Computed values

Formula & Symmetry & System & Theory & Remark & Result & experiment \\
\hline
Ge4Sb2S7 & R-3m & -1% uniaxial strain along [1-100] & r2SCAN+rVV10 & - & E_strain 0.683 meV/atom; σ_uniaxial (tensile > 0) -0.989 GPa & - \\
Nb₅W₄Co & P4/mmm & - & WC & not the ground state; doubtful & density of states within about 0.2 eV of the Fermi energy 0.794 states/eV per atom & - \\
IrAsTe & Pca2₁ & -2.25% uniaxial strain along [010], other dimensions held & r²SCAN & - & photon energy at which the absorption coefficient reaches 10 μm⁻¹ 1.992 eV; reflectance at 589 nm 47.23 %; refractive index at 589 nm 5.298; imaginary refractive index (589 nm) 0.703; refractive index at 193 nm 1.690; imaginary refractive index (193 nm) 2.708 & - \\
Ca₄HgSe₅ & R3̄m & - & MACE-MPA-0 (machine-learned potential) & - & single-crystal elastic constant C11 62.23 GPa; single-crystal elastic constant C12 51.21 GPa; single-crystal elastic constant C13 30.52 GPa; single-crystal elastic constant C33 79.79 GPa; single-crystal elastic constant C44 -28.10 GPa & - \\
NbMoF₆ & P4/mmm & - & PBEsol & doubtful: the cell isn't fully relaxed & magnetic moment 0.2 μB per atom & - \\
SrPtSb₂O₆ & R3 & - & r²SCAN & doubtful: it relaxed to a cell whose proportions differ from the given one's by over 8% & hole conductivity effective mass (directional harmonic mean) 4.286 m_0 & - \\
FePd6Ni & P4/mmm & - & MACE-MPA-0 (machine-learned potential) & - & atomic volume 15 Å3/atom & - \\
cubic thallium(I) bromide & Pm3̄m & - & PBEsol & - & atomic volume 30 Å3/atom & volume = 31.52 Å³/atom (diffraction) \\
ordered Sn₀.₆Ge₀.₁Si₀.₃ & R3m & -1.5% biaxial strain in the (0001) plane & r²SCAN & - & atomic volume 28 Å3/atom & - \\
AuSb3O6 & P2/m & at 5 GPa & PBEsol & - & longest O–X distance (X = first-shell neighbor) 2.361 Å; dilatation ΔV/V -6.020 % & - \\
KRb₂Ag₃O₆ & C2/m & - & PBEsol & doubtful & hole conductivity effective mass (directional harmonic mean) 1.586 m_0 & - \\
Ti₃Te & Pm3̄n & +1% uniaxial strain along [001] & r2SCAN+SOC & - & density of states within about 0.2 eV of the Fermi energy 1.435 states/eV per atom; E_strain 0.996 meV/atom; σ_uniaxial (tensile > 0) 1.688 GPa & - \\
TiAgSi₂ & P4/nmm & - & PBEsol & - & K_0 135 GPa & - \\
Ca₂PbO₃ & P3̄m1 & - & v2-sregTM & - & hole conductivity effective mass (directional harmonic mean) 0.696 m_0 & - \\
K2SnBr6 & I4/m & - & HSE06 & - & theoretical smallest direct gap 2.889 eV; median energy of optical transitions 9.023 eV & - \\
Sc₅Pt₄Zn & P4/mmm & - & MACE-MPA-0 (machine-learned potential) & without LO-TO splitting & highest phonon wavenumber at q = 0 (without LO–TO splitting) 241 cm-1 & - \\
TiAlO3 & R-3 & - & PBEsol & - & magnetic moment 0.2 μB per atom & - \\
ordered Pb₂HgSe₂.₅Te₀.₅ & P3̄m1 & - & PBEsol & - & K_0 57 GPa & - \\
Si₄H₈N₂S₂ & C2/c & -3% biaxial strain in the (100) plane & DD-r2SCANH & - & theoretical bandgap energy 5.7 eV & - \\
C₆H₁₀Br₂N₂Pt & P2₁/c & at 4 GPa & PET-MAD-S 1.6+D3(BJ) (machine-learned potential) & - & atomic volume 9 Å3/atom & C6H10Br2N2Pt (P21/c) at ambient pressure: volume = 12.18 Å³/atom (190 K, diffraction) \\
ordered Hf₀.₅Ti₀.₅Si₀.₅Ge₀.₅ & P2₁/m & +0.8% biaxial strain in the (001) plane & r²SCAN & - & atomic volume 17 Å3/atom & - \\
perfluoronaphthalene (C₁₀F₈) & - & - & HSE06+D3(BJ) & - & theoretical bandgap energy 4.1 eV & - \\
Y₂Pt₂O₅ & P4₂/m & - & r²SCAN & - & single-crystal elastic constant C33 326.4 GPa; single-crystal elastic constant C44 36.79 GPa; Poisson's ratio (Voigt–Reuss–Hill average) 0.358; polycrystalline longitudinal sound velocity 4.927 km/s; polycrystalline transverse sound velocity 2.320 km/s; Θ_D (elastic) 333.8 K & - \\
TaRh₂B₄ & Immm & - & SevenNet-0 (machine-learned potential) & doubtful: it relaxed to a cell whose proportions differ from the given one's by over 8% & atomic volume 10 Å3/atom & - \\